Compound	Space group	System	Functional	Remark	Result	expt.
β-NaS	P63/mmc	-	PBE+D3(BJ)	-	energy relative to the P-62m phase -9.63 meV atom⁻¹	-
cubic Mg2AgLi	Fm-3m	at 8 GPa	DFT (LDA)	-	density of states within about 0.2 eV of the Fermi energy 0.311 states/eV per atom; avg. Fermi velocity vF 10.53 10⁵ m/s	-
NiIBr	-	two-dimensional structure, biaxial in-plane strain ε = +1%	DFT-r2SCAN	doubtful	ionization potential (IP) 5.6 eV	-
tetragonal HfO2	-	-3% (110) biaxial strain, out-of-plane dimension fixed	GLLB-SC	-	calculated minimum direct band gap 7.631 eV	unstrained HfO2 (phase not stated): smallest direct gap 5.9 eV
rock-salt AgBr	-	-	MACE-MPA-0 (machine-learned potential)	-	Voigt–Reuss–Hill shear modulus 8.43 GPa; VRH Young's modulus 23.70 GPa; stiffness matrix element C11 55.05 GPa; stiffness matrix element C12 35.01 GPa; stiffness matrix element C44 7.51 GPa; Hill-averaged Poisson ratio 0.405	shear modulus 9 GPa (rocksalt), Young's modulus 25.3 GPa, C11 56.1 GPa (NaCl type, single crystal, 300 K), C12 33.8 GPa (single crystal, 293 K, ultrasonic), C44 7.2 GPa (bromyrite, single crystal, 299 K), Poisson's ratio 0.399
YPbPS	P4/mmm	-	RPBE	-	Voigt–Reuss–Hill shear modulus 40.46 GPa; VRH Young's modulus 100.5 GPa; stiffness matrix element C11 124.4 GPa; stiffness matrix element C12 57.40 GPa; stiffness matrix element C13 20.38 GPa; stiffness matrix element C33 140.0 GPa	-
H4ScNF4	I4/mcm	-	PBE+D3(BJ)	doubtful	hole eff. mass (directional harmonic avg.) 1.689 m_0	-
IrNiSi2	Pmn21	+2.25% shear strain between [100] and [001]	DFT (LDA)	-	calculated band-gap energy 0.0 eV	-
body-centered cubic W	-	-	DFT-PBEsol	-	stiffness matrix element C44 149.9 GPa	C44 151.4 GPa (single crystal)
monoclinic ScInAlN3	Cm	-	PBE0	-	calculated band-gap energy 3.9 eV	-
fcc Ni	-	-	DFT-r2SCAN	-	bulk modulus K 226 GPa	bulk modulus 176 GPa (fcc, polycrystal)
Cu2OSe	P3m1	-	DFT-PBE	-	density of states within about 0.4 eV of the Fermi energy 0.519 states/eV per atom	-
Hg2PBr	-	two-dimensional structure	LAK	without LO-TO splitting	highest-frequency Γ mode without LO–TO splitting 287 cm-1	-
VAsO5	P-1	-	DFT (LDA)	-	calculated minimum direct band gap 1.337 eV	-
Cu2GaAlO4	P2/m	-	DFT-PBEsol	-	frequency of the lowest Γ-point optical mode (negative values denote imaginary frequencies) 82.95 cm-1; one-third of the trace of the high-frequency dielectric tensor 5.774; zero-frequency electronic refractive index (directional average) 2.403	-
tetragonal K3ZnH5	I4/mcm	biaxial ε∥ = -0.75%, (001) plane	DFT-PBEsol	-	strain energy 0.532 meV atom⁻¹; mean biaxial stress (tension positive) -0.255 GPa	-
hexagonal NiGe	P63/mmc	-	PET-OMat-S (machine-learned potential)	-	atomic volume 14 Å³ per atom	NiGe (Pnma): volume 13.40 Å³/atom (diffraction)
orthorhombic LaYAl2O6	Imm2	-	GW (G0W0 from PBE)	-	calculated minimum direct band gap 6.072 eV	-
cubic NiGaAs	F-43m	-	DFT (LDA)	-	ρ 7.613 g/cm^3; average distance from each atom to its closest neighbor 2.433 Å; a 5.619 Å; mean bond length between the Ga site and its 4 nearest neighbours 2.433 Å	-
Ga2NAs	Cm	-1% biaxial strain in the (001) plane	MACE-MPA-0 (machine-learned potential)	-	strain energy 0.998 meV atom⁻¹; mean biaxial stress (tension positive) -0.929 GPa	-
rhombohedral AuCu3OS	R3m	-	MACE-MPA-0 (machine-learned potential)	doubtful: it relaxed to a cell whose proportions differ from the given one's by over 8%	ΔEf -0.2 eV per atom	-
cubic CaAu2In	Fm-3m	-	DFT-PBE	-	ρ 10.35 g/cm^3; average distance from each atom to its closest neighbor 3.058 Å; a 7.063 Å; mean bond length between the Ca site and its 8 nearest neighbours 3.058 Å	-
trigonal Ga3AlNSb3	P3m1	-	DFT-PBE	-	density of states within about 0.2 eV of the Fermi energy 0.207 states/eV per atom	-
MoSSe	P-6m2	-	optB88-vdW	-	ΔEf -0.9 eV per atom	-
tetragonal NaAg2PS4	I-42m	-	PET-OMat-S (machine-learned potential)	-	bulk modulus K 42 GPa	-
Ni2Cu3	C2/m	-2.4% biaxial strain in the (001) plane	DFT-PBE	-	longest center-to-vertex distance in the Cu coordination polyhedron 2.601 Å; εzz (z normal to the (001) plane) 2.693 %	-
orthorhombic Pd3Nb2Se8	Pbam	biaxial ε∥ = -2.4%, (010) plane	DFT-PBE	-	conduction-band effective mass 0.45 m_0	-
Y2CdS4 thiospinel	-	biaxial ε∥ = -0.5%, (001) plane	r²SCAN+D3(BJ)	-	hole eff. mass (directional harmonic avg.) 0.566 m_0	-
trigonal Al3PNSb	P3m1	-	PET-OMat-S (machine-learned potential)	-	ΔEf -0.3 eV per atom	-
tetragonal Ca4PSbO	I4mm	at the lattice parameters of Ca4AsSbO	HSE06@PBE	-	calculated minimum direct band gap 2.210 eV	-
orthorhombic Al3PAs2	Imm2	at 6 GPa	DFT-PBE	-	a 3.911 Å; b-axis lattice constant 11.72 Å; c-axis lattice parameter 5.521 Å; ρ 3.434 g/cm^3; average distance from each atom to its closest neighbor 2.365 Å; minimum distance from P to its nearest neighbors 2.337 Å	-
BaO6BrCl	Cc	-	MACE-MPA-0+D3(BJ) (machine-learned potential)	-	Voigt–Reuss–Hill shear modulus 12.11 GPa; VRH Young's modulus 29.56 GPa; Hill-averaged Poisson ratio 0.221; polycrystalline longitudinal sound velocity 3.064 km s⁻¹; speed of sound (shear waves, polycrystal) 1.835 km s⁻¹; θD from elastic constants 231.1 K	-